At the r2SCAN level, the (100) face of orthorhombic BaCd2O3 in Pmmn shows a surface energy per unit area of 0.71 J/m^2.

When Zn3P2S8 (P-4n2) is measured, the band gap is 3.12 eV (optical). According to HSE06, tetragonal Zn3P2S8 in P-4n2 has a calculated Eg^dir of 3.47 eV.

At the HSE06 level, triclinic Pb7Ni8GaI8O48 in P1 (remark: the magnetic order is undecided) shows a net magnetic moment μ of 0.10 μB/atom.

At the r2SCAN level, the (011) face of orthorhombic Hf3NiC in Cmcm (treated as non-magnetic) shows a surface energy per unit area of 2.11 J/m^2.

At the r²SCAN+rVV10 level, monoclinic Pb3Te2Br2 in C2/m shows a density of 6.87 g/cm^3, a decomposition energy ΔEd (compound minus competing phases) of 50 meV per atom and an E_coh of 3.15 eV atom⁻¹.

At the derived from HSE06, and from the study of doping limits (r²SCAN, against HSE06's band edges) level, chalcopyrite magnesium silicon arsenide shows a separation of the n-type and p-type Fermi-level pinning energies of 1.69 eV.

According to r2SCAN, the (110) face of orthorhombic ZrFe2SiC in Cmcm has a surface energy per unit area of 2.54 J/m^2.

At the HSE06 level, orthorhombic indium titanate in Pnma shows a ΔHf of -2.21 eV atom⁻¹.

According to r²SCAN+rVV10, a neutral In vacancy in AgIn2AsSe2 in I-4m2 (In-rich) has a formation energy of 2.99 eV.

At the r²SCAN+rVV10 level, Sc5Te3 in P63/mcm shows a net magnetic moment μ of 0.00 μB/atom.

At the HSE06 level, monoclinic InTa3O9 in P21/m shows a HSE06 Fermi surface complexity factor for electrons of 1.8, a HSE06 electron effective mass along the lightest direction of 0.45 m_e, a HSE06 conduction-band effective mass in the heavy-mass direction of 3.37 m_e, a minimum vertical separation between the two lowest conduction bands near the CBM (HSE06) of 0.25 eV, an assured electron complexity factor (HSE06) of 1.3 and an assured electron density-of-states effective mass (HSE06) of 1.23 m_e.

In experiments on CaO (Fm-3m), the density is 3.25 g/cm³ (298 K). In experiments on CaO (NaCl structure, Fm-3m), the smallest direct gap is 6.88 eV (2 K, at X). At the r²SCANh level, calcium oxide (treated as non-magnetic) shows a calculated Eg^dir of 5.48 eV and a density of 3.39 g/cm^3.

At the r2SCAN level, monoclinic Co15B16Sb in Cm shows a maximum magnetic moment on an individual atom of 0.38 Bohr magnetons, a saturation magnetic polarisation Js of 0.00 T and a magnitude of the spin polarization at the Fermi level of 0.00 %.

According to HSE06, monoclinic Sr2PH in P21/c has a calculated Eg^dir of 2.43 eV and a calculated band gap in the presence of spin-orbit coupling of 2.30 eV.

According to r2SCAN, tetragonal CaZn11 in I41/amd has a B0 of 85 GPa.

At the r²SCAN+rVV10 level, In2MoO6 in P321 shows a density of 6.43 g/cm^3, a decomposition energy ΔEd (compound minus competing phases) of 20 meV per atom and an E_coh of 5.13 eV atom⁻¹.

At the r²SCAN+rVV10 level, monoclinic Be2Ge2AsP3 in C2 shows a net magnetic moment μ of 0.00 μB/atom.

At the rev-vdW-DF2 level, orthorhombic TaPtTe5 in Cmcm shows a density of 8.57 g/cm^3, a decomposition energy ΔEd (compound minus competing phases) of -4 meV per atom and a density of states at the Fermi level of 0.23 per eV per atom.

According to r2SCAN, the (011) face of orthorhombic Cr3CN in Cmcm has a work function φ of 3.75 eV.

At the r²SCAN+rVV10 level, the (312) face of monoclinic Cu2MgIn2S5 in Cm shows a surface energy per unit area of 0.69 J/m^2.

According to HSE06, SrSnS3 in Pnma has a calculated Eg^dir of 1.93 eV.

At the r²SCAN+rVV10 level, Pr5UN6 in C2/m (remark: 4f moments left out) shows a net magnetic moment μ of 0.07 μB/atom.

According to r2SCAN, a neutral La-site vacancy in tetragonal La5CuAg4 in P4/mmm (La-rich chemical potentials) has a formation energy of 1.21 eV.

At the r2SCAN level, the dilute limit of Cu doping in hexagonal Zr3GaC2 in P63/mmc shows an enthalpy of dissolution per Cu atom of 1.00 eV, a ΔH_sol(Cu) at saturation of 1.09 eV, a change in crystal volume on incorporating a single copper impurity of -2.3 Å³ and a change in heat of solution ΔH_sol on going from the elemental reference to saturation of 0.09 eV.